We ran DFT (PBE) on the Ti-Cu-Al compound TiCuAl<sub>4</sub> (space group Amm2) (-0.5% biaxial strain in the (001) plane) and found that its density of electronic states g(E) within roughly 0.2 eV on either side of the Fermi level is 0.337 states/eV per atom, its strain energy is 0.522 meV per atom and its direction-averaged in-plane stress σ<sub>ip</sub> (positive for tension) is -0.963 GPa.
We ran DFT (PBEsol) on Pt (space group Fm-3m) and found that its density of electronic states g(E) within roughly 0.2 eV on either side of the Fermi level is 1.766 states/eV per atom, its avg. Fermi velocity v<sub>F</sub> is 4.373 10⁵ m/s, its G<sub>H</sub> is 65.92 GPa, its aggregate Young's modulus Y (VRH) is 183.9 GPa, its elastic constant C<sub>11</sub> is 360.5 GPa and its elastic constant C<sub>12</sub> is 255.7 GPa. As measured, Pt (Fm-3m) has a shear modulus of 63.7 GPa (single crystal, 300 K, inelastic X-ray scattering), a Young's modulus of 173 GPa (fcc, 293 K), a C11 of 347 GPa (fcc) and a C12 of 245.8 GPa (single crystal, 300 K, inelastic X-ray scattering).
When silver gallium oxide (AgGaO<sub>2</sub>) (space group P4/mmm) is calculated with r²SCAN+D3(BJ) (remark: doubtful), the density of electronic states g(E) within roughly 0.2 eV on either side of the Fermi level is 0.116 states/eV per atom.
When the Ta-W compound TaW<sub>3</sub> (space group Cmmm) is calculated with DFT (PBE), the density of electronic states g(E) within roughly 0.2 eV on either side of the Fermi level is 0.388 states/eV per atom and the avg. Fermi velocity v<sub>F</sub> is 7.204 10⁵ m/s.
When rhombohedral Bi is calculated with DFT (r2SCAN) (remark: doubtful), the density of electronic states g(E) within roughly 0.2 eV on either side of the Fermi level is 0.063 states/eV per atom.
We ran DFT (r2SCAN) on hafnium zirconium vanadium nitride (HfZrVN<sub>3</sub>) (space group P3m1) (+6.75% shear strain between [11-20] and [0001]) (remark: doubtful) and found that its density of electronic states g(E) within roughly 0.2 eV on either side of the Fermi level is 0.500 states/eV per atom, its strain energy is 29.46 meV per atom and its shear stress is 12.87 GPa.
When a sheet of ZrSnSe4 (-1.2% uniaxial strain in its plane, at right angles to a shortest lattice vector) is calculated with DFT (PBE), the density of electronic states g(E) within roughly 0.2 eV on either side of the Fermi level is 0.208 states/eV per atom, the strain energy is 0.634 meV per atom and the uniaxial stress (tension positive) is -0.451 N/m.
We ran DFT (PBE) on lead silicide (PbSi<sub>4</sub>) (space group I-4m2) and found that its density of electronic states g(E) within roughly 0.2 eV on either side of the Fermi level is 0.053 states/eV per atom.